{"formula": "Y2AlGaO6", "sg": "R3", "xc": "PBE0", "theoretical lowest direct bandgap [eV]": 6.148}
{"formula": "MoSeTe", "sg": "No. 187", "xc": "HSE06@PBE", "theoretical lowest direct bandgap [eV]": 1.236}
{"formula": "GaInPSb", "sg": "R3m", "case": "+1.6% uniaxial strain along [0001]", "xc": "hybrid DFT (HSE06)", "theoretical lowest direct bandgap [eV]": 0.672}
{"formula": "PtS2", "sg": "P-3m1", "case": "-0.8% biaxial strain in the (0001) plane", "xc": "r2SCAN+D3(BJ)-ATM", "remark": "doubtful: it relaxed to a cell whose proportions differ from the given one's by over 8%", "theoretical lowest direct bandgap [eV]": 1.218}
{"formula": "HfZr2SiO8", "sg": "I-4", "case": "+1.5% shear strain between [001] and [100]", "xc": "DFT (PBE)", "theoretical lowest direct bandgap [eV]": 4.160}
{"formula": "LaN3O6", "sg": "No. 160", "case": "biaxial ε∥ = -3.6%, (0001) plane", "xc": "B3LYP", "theoretical lowest direct bandgap [eV]": 4.588}
{"formula": "Pb2WTeO8", "sg": "No. 82", "case": "keeping the Ba2WTeO8 lattice", "xc": "HSE06@PBE", "theoretical lowest direct bandgap [eV]": 4.193}
{"formula": "Ag3AsO3", "sg": "No. 161", "xc": "DFT (PBEsol)", "theoretical lowest direct bandgap [eV]": 2.156}
{"formula": "KNaO", "sg": "No. 216", "case": "external pressure of 20 GPa", "xc": "PBE+D3(BJ)", "theoretical lowest direct bandgap [eV]": 3.638}
{"formula": "CsMnI3", "sg": "P63/mmc", "case": "+3% biaxial strain in the (0001) plane", "xc": "DFT (PBE)", "theoretical lowest direct bandgap [eV]": 1.930}
{"formula": "HfCl4", "sg": "P2/c", "case": "+6.75% shear strain between [010] and [001]", "xc": "HSE06@PBE", "theoretical lowest direct bandgap [eV]": 5.399}
{"formula": "NaCuH2S2", "sg": "No. 49", "case": "biaxial ε∥ = +1%, (010) plane", "xc": "mBJ", "theoretical lowest direct bandgap [eV]": 2.774}
{"formula": "CaSnTi2O6", "sg": "No. 123", "xc": "hybrid DFT (HSE06)", "theoretical lowest direct bandgap [eV]": 2.790}
{"formula": "ZrSiO4", "sg": "No. 216", "xc": "HSE06+D3(BJ)", "theoretical lowest direct bandgap [eV]": 6.393}
{"formula": "cubic perovskite LaAlO3", "case": "+3% uniaxial strain parallel to [111]", "xc": "GW (G₀W₀@PBE)", "theoretical lowest direct bandgap [eV]": 4.816, "expt.": "unstrained LaAlO3 (rhombohedral perovskite, R-3c): band gap = 5.5 eV (single crystal, 300 K, VUV optical absorption)"}
{"formula": "half-Heusler HfNiSi", "case": "biaxial ε∥ = +1.5%, (001) plane", "xc": "GW (G₀W₀@PBE)", "theoretical lowest direct bandgap [eV]": 1.797}